Simulation summary

[PBEsol] tetragonal UPSe in P4/nmm, No. 129: ρ = 9.754 g/cm^3, mean NN distance = 2.792 Å, cell parameter a = 3.826 Å, lattice parameter c = 8.092 Å, average nearest-neighbor distance at the 5-coordinate Se site = 2.874 Å; vs experiment: a = 3.951, c = 8.185 Å (diffraction)
[r²SCAN] tetragonal NbSi3C2Ge2 in P-4m2, No. 115: ρ = 4.915 g/cm^3, mean NN distance = 2.112 Å, cell parameter a = 3.060 Å, lattice parameter c = 12.50 Å, average nearest-neighbor distance at the 4-coordinate Nb site = 2.677 Å
[HSE06] monoclinic Cs2PbBr4 in C2/m, No. 12: ρ = 4.528 g/cm^3, mean NN distance = 3.228 Å, cell parameter a = 14.43 Å, lattice parameter b = 4.649 Å, lattice parameter c = 9.600 Å, cell angle beta (conventional cell) = 115.4 degrees
[r²SCAN] orthorhombic Ge3Sn2SeTe4 in Imm2, No. 44: ρ = 5.971 g/cm^3, mean NN distance = 2.832 Å, cell parameter a = 4.215 Å, lattice parameter b = 6.124 Å, lattice parameter c = 22.51 Å, average nearest-neighbor distance at the 6-coordinate Ge site = 3.070 Å
[PBEsol] monoclinic ZnBr3 in C2, No. 5: ρ = 3.923 g/cm^3, mean NN distance = 2.427 Å, cell parameter a = 11.69 Å, lattice parameter b = 5.829 Å, lattice parameter c = 8.959 Å, cell angle beta (conventional cell) = 122.2 degrees
[r²SCAN] orthorhombic TiMoNiCo5 in Pmm2, No. 25 (remark: doubtful): ρ = 8.874 g/cm^3, mean NN distance = 2.518 Å, cell parameter a = 3.576 Å, lattice parameter b = 3.622 Å, lattice parameter c = 7.182 Å, average nearest-neighbor distance at the 12-coordinate Co site = 2.542 Å
[r²SCAN] tetragonal Al4GaN4As in I-4m2, No. 119: ρ = 4.104 g/cm^3, mean NN distance = 1.970 Å, cell parameter a = 3.268 Å, lattice parameter c = 23.38 Å, average distance from the Al site to the atoms in its nearest-neighbour shell = 1.923 Å
[HSE06] orthorhombic Ca8Bi3SbO2 in Amm2, No. 38: ρ = 4.941 g/cm^3, mean NN distance = 2.718 Å, cell parameter a = 6.683 Å, lattice parameter b = 6.683 Å, lattice parameter c = 16.57 Å, average nearest-neighbor distance at the 9-coordinate Sb site = 3.298 Å
[rev-vdW-DF2] BiSeCl in P21/m: ρ = 5.995 g/cm^3, mean NN distance = 2.883 Å, cell parameter a = 6.042 Å, lattice parameter b = 4.117 Å, lattice parameter c = 7.203 Å, cell angle beta (conventional cell) = 90.46 degrees
[r²SCAN] orthorhombic Rh5Al3 in Cmmm, No. 65: ρ = 9.135 g/cm^3, mean NN distance = 2.563 Å, cell parameter a = 6.380 Å, lattice parameter b = 8.291 Å, lattice parameter c = 4.092 Å, average distance from the Rh site to the atoms in its nearest-neighbour shell = 2.715 Å
[r²SCAN] wurtzite-derived orthorhombic zinc tin nitride in Pna2_1, No. 33: ρ = 6.517 g/cm^3, mean NN distance = 2.051 Å, cell parameter a = 5.855 Å, lattice parameter b = 6.738 Å, lattice parameter c = 5.480 Å, average nearest-neighbor distance at the 4-coordinate Sn site = 2.070 Å; vs experiment: ZnSnN2 (Pna21): a = 5.954 Å (film, synchrotron XRD, on the paper's own axes)
[PBEsol] rhombohedral ScInSe2 in R-3m, No. 166: ρ = 5.441 g/cm^3, mean NN distance = 2.815 Å, cell parameter a = 3.855 Å, lattice parameter c = 22.60 Å, average nearest-neighbor distance at the 6-coordinate Sc site = 2.702 Å